DFT results

When intermetallic TaMo (space group P4/nmm, #129) (SL with (m, n) = (2, 2)) is calculated with DFT-PBEsol, the phonon-limited resistivity at 300 K is 5.1 μΩ cm.

We ran DFT-PBE on fcc silver (under 9 GPa) and found that its density of states within about 0.2 eV of the Fermi level is 0.260 states/eV per atom, its mean Fermi velocity is 14.26 10⁵ m/s, its shear modulus (Hill average) is 39.84 GPa, its Young's modulus (Hill average) is 109.2 GPa, its elastic constant C11 is 168.0 GPa and its elastic constant C12 is 127.1 GPa. In the lab, Ag (A1, Fm-3m) at ambient pressure shows a C11 of 124 GPa (single crystal, 298 K, adiabatic) and a C12 of 93.4 GPa (single crystal, 298 K, adiabatic). In the lab, Ag (Fm-3m) shows a Young's modulus of 82.7 GPa (293 K, isotropic aggregate). In the lab, Ag (fcc, Fm-3m) at ambient pressure shows a shear modulus of 30.3 GPa.

We ran DFT (r2SCAN) on B1 calcium oxide ((001) in-plane biaxial strain of +2.4%) and found that its volume is 14.4 Å³ per atom. Experimentally, unstrained CaO (Fm-3m) has a volume of 13.94 Å³/atom (298 K, diffraction).

We ran PET-OMat-S (machine-learned potential) on moissanite-6H (silicon carbide) (uniaxial strain ε = +1.5% along [0001]) and found that its energy relative to the unstrained cell is 3.726 meV/atom and its uniaxial stress, positive in tension is 7.527 GPa.

When wurtzite indium nitride (space group P63mc, #186) ((0001) in-plane biaxial strain of +3%) is calculated with revPBE+D3(BJ), the volume is 16.3 Å³ per atom. As measured, unstrained InN (P63mc) has a volume of 15.39 Å³/atom (diffraction).

When B2NP (space group P3m1, #156) ((0001) in-plane biaxial strain of +1.5%) is calculated with DFT-PBEsol, the lowest optical phonon at the zone centre (negative if imaginary) is 263.0 cm⁻¹, the mean lattice thermal conductivity at 300 K is 25.59 W/(m K), the lattice thermal conductivity across the c axis at 300 K is 21.12 W/(m K), the lattice thermal conductivity along the c axis at 300 K is 34.51 W/(m K) and the mean lattice thermal conductivity at 300 K with a single isotope of each element is 26.24 W/(m K).

We ran DFT (r2SCAN) on Ga (gallium) (space group Cmce, #64) (under 10 GPa) and found that its density of states within about 0.2 eV of the Fermi level is 0.142 states/eV per atom, its Drude plasma energy (mean over directions) is 5.586 eV and its resistivity times mean free path, ρλ (mean over directions) is 21.07 10⁻¹⁶ Ω m².

We ran DFT (r2SCAN) on intermetallic LaCu2 (space group P6/mmm, #191) (under 2.5 GPa) (remark: without LO-TO splitting) and found that its highest zone-center phonon is 191 cm⁻¹.